{"compound": "ordered Ba0.5Ca0.5PAs", "space_group": "P-1, triclinic", "method": "BEEF-vdW", "cell volume per atom [Å³ per atom]": 25.8}
{"compound": "body-centered cubic tantalum metal", "system": "-1% uniaxial strain parallel to [001]", "observed": "unstrained Ta (Im-3m): volume = 18.01 Å³/atom (diffraction)", "method": "LAK", "cell volume per atom [Å³ per atom]": 19.0}
{"compound": "SrCdWMoO8", "space_group": "I-4", "method": "PET-OMat-S (machine-learned potential)", "remark": "without LO-TO splitting", "maximum zone-center phonon frequency (no LO-TO splitting) [cm⁻¹]": 842}
{"compound": "Ti2SnPtS8", "space_group": "P3m1", "method": "PBEsol+U+SOC", "remark": "doubtful: the gap is so narrow that the bands may be crossed or inverted", "calculated minimum vertical band gap [eV]": 0.412}